compound	space group	case	functional	calculated min. direct gap [eV]	measured
titanium aluminum nitride (TiAlN₂)	P3m1, No. 156	(11-20) facet, d_slab = 6.3 Å	DFT-r2SCAN	0.728	-
delta-gallium selenide	-	-	PBE+D3(BJ)	0.817	GaSe (P63mc): band gap = 3.5 eV (film, 1 layer, 77 K, scanning tunnelling spectroscopy)
orthorhombic magnesium germanium nitride	-	(100) facet, d_slab = 8.3 Å	HSE03	2.329	MgGeN2 (Pna21): band gap = 4.28 eV (film, optical transmittance)
tungsten molybdenum selenide (WMoSe₄)	Pmmn, No. 59	ultrathin sheet, 2-layer	r²SCAN+rVV10	1.478	bulk WMoSe4 (alloy, P63/mmc): smallest direct gap = 1.56 eV (optical absorption at room temperature)
β-silicon nitride	-	(0001) facet, d_slab = 7.3 Å	HSE06@PBE	3.273	bulk Si3N4 (c (cubic), Fd-3m): band gap = 4.8 eV
3C-SiC	F-43m	(110) surface, 9.3 Å film, hydrogen-capped	DFT-HSE06	2.984	bulk SiC (cubic, F-43m): smallest direct gap = 6.0 eV (300 K)
S₃SeW₂	Pmn2₁, No. 31	ultrathin sheet, 3-layer	PBE+rVV10L	1.030	-
Pb₅SSe₄	I4/mmm, No. 139	-	DFT-PBEsol	0.152	-
Cd₂MgSeTe₂	P3m1, No. 156	(11-20) facet, d_slab = 9.1 Å	HSE06@PBE	2.236	-
sinoite (disilicon dinitride oxide)	-	(110) facet, d_slab = 18.8 Å	DFT-PBE	4.011	-
SnSeS	-	(110) film, about 8 Å thick ({100} on the underlying cubic axes)	DFT-r2SCAN	1.004	-
Pb₃SeSn₂Te₄	I4mm, No. 107	-	DFT-HSE06	0.270	-